DFT results

the ordered In₀.₅Al₀.₅P₀.₅As₀.₅(112̄0) surface (R3m) (12.2 Å film) was studied in HSE06@PBE, where its calculated band gap equals 1.6 eV. ordered CdS₀.₅Se₀.₃₇₅Te₀.₁₂₅ (Pm) was studied in HSE06+D3(BJ), where its calculated band gap equals 1.0 eV. the cubic niobium(IV) carbide(001) surface (11.2 Å film) was studied in WC, where its calculated band gap equals 0.0 eV. When bulk NbC (Fm-3m) is measured, the band gap is 0 eV (a metal, no gap). Within DFT-LDA, the B1 lanthanum monotelluride(001) surface (9.7 Å film) is found to have a calculated band gap of 0.0 eV. Measurements on bulk LaTe (NaCl type, Fm-3m) find a band gap of 0 eV (a metal, no gap).